Calculated properties

[MACE-MPA-0+D3(BJ) (machine-learned potential)] LiBiO₃ (R-3c): average volume per atom = 12.2 A^3/atom
[MACE-MPA-0 (machine-learned potential)] CaMg₃CdO₅ (Imm2): average volume per atom = 11.5 A^3/atom
[PET-MAD-S 1.6 (machine-learned potential)] TiO₂ (P3₂21): average volume per atom = 19.7 A^3/atom [experiment: TiO2 (P42/mnm): volume 10.41 Å³/atom (diffraction)]
[PET-OMAD-S (machine-learned potential)] hexagonal WO₃ (P6/mmm): average volume per atom = 15.0 A^3/atom [experiment: volume 14.99 Å³/atom (diffraction)]
[GGA-PBEsol] MnNi4 (I4/mmm) (remark: doubtful): average volume per atom = 10.3 A^3/atom
[LDA] LaFe₂Si₂ (I4/mmm): average volume per atom = 15.5 A^3/atom
[GGA-PBEsol] corundum-type Ti2O3 (R-3c): average volume per atom = 10.2 A^3/atom [experiment: volume 10.44 Å³/atom (diffraction)]
[GGA-PBE] Mo₂AsP (Pmc2₁): average volume per atom = 15.6 A^3/atom